We ran MS0 on ZrP [Fm3̄m] and found that its density of states within about 0.4 eV of the Fermi level is 0.446 states/eV per atom.

When Nb₂W₂CN₃ [Pmm2] (on the lattice of V2W2CN3) is calculated with rVV10, the density of states within about 0.2 eV of the Fermi level is 0.267 states/eV per atom.

When Ba₃Au₂Zn₂As₄ [P3̄m1] is calculated with SevenNet-l3i5 (machine-learned potential), the elastic constant C44 is 18.84 GPa, the Poisson's ratio (Hill average) is 0.311, the longitudinal speed of sound in a polycrystal is 3.358 km/s, the transverse speed of sound in a polycrystal is 1.757 km/s and the elastic Debye temperature is 195.0 K.

We ran evGW0@PBEsol on ZrSnS₄ [I4̄] and found that its calculated smallest direct gap is 3.119 eV.

We ran r2SCAN+D3(BJ) on Sr3GeO [Imma] and found that its mean electron effective mass is 0.14 electron masses.

When PtSeSO₈ [Cm] (-0.8% biaxial strain in the (010) plane) is calculated with PET-OMat-S+D3(BJ) (machine-learned potential), the energy relative to the unstrained cell is 0.304 meV/atom and the mean in-plane stress, positive in tension is -0.409 GPa.

We ran SG4 on Mg₂ScSn [P4/mmm] (remark: without LO-TO splitting) and found that its highest zone-center phonon frequency is 272 cm⁻¹.

When ZrAu2 [I4/mmm] is calculated with LDA, the density of states within about 0.2 eV of the Fermi level is 0.528 states/eV per atom, the mean Fermi velocity is 2.505 10⁵ m/s, the shear modulus (Hill average) is 38.36 GPa, the Young's modulus (Hill average) is 107.5 GPa, the elastic constant C11 is 193.7 GPa and the elastic constant C12 is 190.1 GPa.

We ran r2SCAN+rVV10 on SnPS₃ [R3̄] (-2% uniaxial strain along [11-20]) and found that its volume is 24 Å³ per atom. Experimentally, unstrained SnPS3 (P21/c) has a volume of 22.66 Å³/atom (diffraction).

When Au2In3Sn [P-4m2] is calculated with PET-OMat-S (machine-learned potential), the shear modulus (Hill average) is 15.27 GPa, the Young's modulus (Hill average) is 41.21 GPa, the elastic constant C11 is 67.49 GPa, the elastic constant C12 is 35.80 GPa, the elastic constant C13 is 35.46 GPa and the elastic constant C33 is 61.33 GPa.

When Mg₂Sc₂MoWO₈ [C2/m] is calculated with GGA-PBEsol (remark: not the ground state; without LO-TO splitting), the highest zone-center phonon frequency is 661 cm⁻¹.

When LiAuS [Cmcm] is calculated with vdW-DF3-opt2, the mean electron effective mass is 0.38 electron masses.

When Hf₂SbS [R3m] is calculated with HSE12s+SOC, the calculated band gap is 0.0 eV.

When K₆Au₄BrCl [I4/mmm] is calculated with evGW@r2SCAN, the calculated smallest direct gap is 1.974 eV.

We ran r2SCAN+rVV10 on Ge₂As₂Te₅ [P3̄m1] (-1.6% biaxial strain in the (10-10) plane) and found that its lowest optical phonon at the zone centre (negative if imaginary) is -82.57 cm⁻¹.

We ran HSE on Li2TiTeO6 [Fm-3m] and found that its volume is 11 Å³ per atom.

We ran rSCAN on CdGeN₂ [R3̄m] and found that its density of states within about 0.2 eV of the Fermi level is 0.142 states/eV per atom.

When NiRe₂O₈ [P3̄m1] is calculated with RS-DDH, the largest spin moment on one atom is 1.764 μB.

When ZrCu₂Ga₂ [I4/mmm] is calculated with GGA-PBEsol (remark: without LO-TO splitting), the highest zone-center phonon frequency is 296 cm⁻¹.

When HfTaNb [I4mm] is calculated with HSE, the calculated band gap is 0.0 eV.

When Ti₆HfTa₂In₃ [Cmmm] is calculated with PET-OMat-S (machine-learned potential), the lowest optical phonon at the zone centre (negative if imaginary) is 43.27 cm⁻¹.

When BaInAlTe₄ [P4/nbm] is calculated with GGA-PBEsol, the elastic constant C13 is 13.08 GPa, the elastic constant C33 is 52.96 GPa, the elastic constant C44 is 11.39 GPa, the Poisson's ratio (Hill average) is 0.269, the longitudinal speed of sound in a polycrystal is 2.753 km/s and the transverse speed of sound in a polycrystal is 1.548 km/s.

When NaLuSe₂ [R3̄m] is calculated with MACE-MPA-0 (machine-learned potential), the volume is 25 Å³ per atom.

We ran r²SCAN on PbS₂ [Pa3̄] and found that its formation energy is -0.4 eV per atom.

When K₄InI₃Br₂ [C2/m] is calculated with GGA-PBEsol, the formation energy is -1.5 eV per atom.

We ran r²SCAN on K₂PtF₄Cl₂ [I4/mmm] and found that its lowest optical phonon at the zone centre (negative if imaginary) is -76.90 cm⁻¹, its mean electronic relative permittivity is 2.673, its long-wavelength refractive index (mean over directions) is 1.635 and its birefringence (extraordinary less ordinary index) is 0.199.

We ran SevenNet-0 (machine-learned potential) on Li₃AgSi₂O₆ [P2₁] and found that its volume is 11 Å³ per atom.

When MgHg₂ZnTe₄ [I4̄2m] is calculated with PET-OMat-S (machine-learned potential), the volume is 34 Å³ per atom.

We ran PET-OMAD-S (machine-learned potential) on ZnGa₃Al₄ [Imm2] and found that its volume is 17 Å³ per atom.

When TiGeSi₂O₈ [Immm] (-0.8% biaxial strain in the (001) plane) is calculated with MVS, the calculated smallest direct gap is 2.271 eV.

When BeO [P42/mnm] is calculated with Tersoff (force field) (remark: without LO-TO splitting), the highest zone-center phonon frequency is 1984 cm⁻¹. In the lab, BeO (bromellite, P63mc) shows a highest zone-centre phonon of 1097 cm⁻¹ (Raman).

When HgBr [I4/mmm] is calculated with r2SCAN+D3(BJ), the volume is 30 Å³ per atom. Measurements on it find a volume of 30.00 Å³/atom (diffraction).